DFT results

1. In2GaAsSb2 [C2/m], C2 order with 50% unlike pairs: DFT (PBEsol) V/N 24.4 A^3/atom
2. MgTiO3 [C2/m], +1% biaxial strain in the (001) plane: MACE-MPA-0+D3(BJ) (machine-learned potential) V/N 10.7 A^3/atom; vs lab value: unstrained MgTiO3 (R-3): volume 10.25 Å³/atom (diffraction)
3. ordered TaSi<sub>0.5</sub>Ge<sub>1.5</sub> [No. 38]: DFT (PBE) V/N 16.0 A^3/atom
4. Nd4NiAs [P4/mcc]: DFT (PBE) V/N 27.5 A^3/atom
5. C3 Si1 [No. 25], 4 GPa: DFT-LDA V/N 10.3 A^3/atom
6. fcc Ir [Fm-3m], at 3 GPa: revTPSS V/N 14.0 A^3/atom; vs lab value: Ir (Fm-3m) at ambient pressure: volume 14.15 Å³/atom (diffraction)
7. Al1 As3 Ga1 In1 [No. 8], under uniaxial strain of -0.5% in the [001] direction: SevenNet-l3i5 (machine-learned potential) V/N 25.6 A^3/atom
8. ε-GaTe [P-6m2]: PBE+D3(BJ) V/N 29.8 A^3/atom; vs lab value: GaTe (C2/m): volume 29.94 Å³/atom (diffraction)